Calculated properties

HSE06@PBE gives novgorodovaite (CaCH2O3Cl) ((001) in-plane biaxial strain of +1%) a calculated energy band gap of 5.31 eV.
DFT (PBEsol) predicts that Al2TiV (space group Pmmm) (in the unit cell of TiVSi2) has a near-Fermi-level density of states (DOS, window half-width ≈ 0.2 eV) of 0.748 states/eV per atom and a Fermi velocity averaged over the Fermi surface of 3.771 10⁵ m/s.
PET-OMAD-S (machine-learned potential) gives SnHgSeTe (space group R3m) a bulk modulus of 55 GPa.
Experimentally, BrTl (Pm-3m) has a hole mass of 0.7 m_e (cubic, polaron). DFT (PBEsol) gives B2 BrTl a hole effective mass (harmonic mean over directions) of 0.308 m0.
When MgO3Ti (R-3) is measured, the volume is 10.25 Å³/atom (diffraction). DFT (PBEsol) gives geikielite (MgO3Ti) a mean atomic volume of 10.2 A^3/atom.
r2SCAN meta-GGA gives GeO8Si2Sn (space group P3) (under an applied pressure of 8 GPa) (remark: doubtful) a hole effective mass (harmonic mean over directions) of 1.075 m0.
PBE+D3(BJ) predicts that Hf3ZrS8 (space group P2/m) (on the lattice of Hf3TiS8) has a hole effective mass (harmonic mean over directions) of 0.545 m0.
PET-OMAD-S (machine-learned potential) gives Al2CS (space group R3m) a bulk modulus of 99 GPa.
MACE-MPA-0 (machine-learned potential) predicts that Cu3Ni (space group C2/m) has a mean atomic volume of 11.7 A^3/atom.
PET-OMAD-S (machine-learned potential) predicts that N5Nb4Ta (space group R-3m) has an enthalpy of formation of -1.17 eV per atom.
SevenNet-l3i5 (machine-learned potential) predicts that CaMg3O8 (space group R-3) has a Hill shear modulus of 55.54 GPa, an isotropic Young's modulus in the Voigt–Reuss–Hill (VRH) scheme of 141.3 GPa, a C11 of 185.6 GPa, a C12 of 70.62 GPa, a C13 of 54.18 GPa and a C33 of 203.4 GPa.
PBE+D3(BJ) gives S2SeZn3 (space group P3m1) ((11-20) in-plane biaxial strain of -1.2%) a mean atomic volume of 20.3 A^3/atom.
DFT (PBEsol) predicts that CoIr (space group R-3m) ((0001) in-plane biaxial strain of -0.8%) has a mean atomic volume of 12.3 A^3/atom.
GLLB-SC gives Mo2Se3Te5W2 (space group P3m1) (+2% [0001] uniaxial strain, lateral dimensions fixed) an effective mass of electrons of 0.44 m0.
DFT (PBE) gives hcp Ni (remark: without LO-TO splitting) an ω_max(Γ) of 284 cm^-1.
DFT-LDA gives a two-dimensional crystal of InSe (-0.75% in-plane biaxial strain) a hole effective mass (harmonic mean over directions) of 3.906 m0.